Calculated properties

| crystal | symmetry | system | measured | method | remark | result |
|---|---|---|---|---|---|---|
| TaW₂N₃ | R32 | - | - | PET-OMat-S (machine-learned potential) | - | softest optical mode frequency at q = 0 (negative if unstable) 156.9 cm⁻¹ |
| Cd₂PCl | P3m1 | - | - | DFT (PBE) | - | mean atomic volume 29.4 Å3/atom |
| YAl₃InN₅ | Imm2 | in the unit cell of YSc₃InN₅ | - | SCAN | - | me* 0.14 m0 |
| BaC8 | Fddd | - | - | PET-OMAD-S (machine-learned potential) | - | ΔHf -0.13 eV/atom |
| wurtzite AlAs | - | - | AlAs (zincblende, F-43m): band gap = 2.15 eV (298 K) | GW (G0W0 from PBE) | - | theoretical VBM–CBM gap 2.37 eV |
| HfZr₂TiO₈ | Pm | +3.6% [100] uniaxial strain, lateral dimensions fixed | - | DFT (PBEsol) | - | harmonic mean of the directional hole effective masses 2.879 m0; strain energy 12.70 meV per atom; uniaxial stress (tension positive) 5.957 GPa |
| KLaSn₂Se₆ | P4/mmm | in the unit cell of KLaSn₂S₆ | - | PW91 | doubtful | electronic density of states near the Fermi level (within about 0.2 eV) 0.219 states/eV per atom |
| HfSnO₄ | Cmmm | +2.4% [100] uniaxial strain, lateral dimensions fixed | - | PET-OMAD-S (machine-learned potential) | without LO-TO splitting | top zone-centre optical mode 724 cm⁻¹ |
| CrCl₂ | Pnn2 | - | CrCl2 (Pnnm): density = 2.88 g/cm³ (298 K) | DFT (PBEsol) | - | lattice parameter a 5.900 Å; b lattice parameter 6.421 Å; lattice parameter c 3.367 Å; theoretical density 3.200 g/cm3; mean nearest-neighbour (NN) spacing 2.339 Å |
| In₂AlAsSb₂ | Cm | - | - | DFT (PBEsol) | - | theoretical density 5.220 g/cm3; mean nearest-neighbour (NN) spacing 2.595 Å; lattice parameter a 14.60 Å; b lattice parameter 4.426 Å; lattice parameter c 6.250 Å; conventional-cell β 115.1 ° |
| CdZn₃S₄ | P3m1 | biaxially strained by +2% in the (0001) plane | - | Stillinger-Weber (force field) | - | mean atomic volume 21.4 Å3/atom |
| zinc-blende GaAs | F4̄3m | - | volume = 22.59 Å³/atom (diffraction) | PBE+D3(BJ) | - | mean atomic volume 22.9 Å3/atom |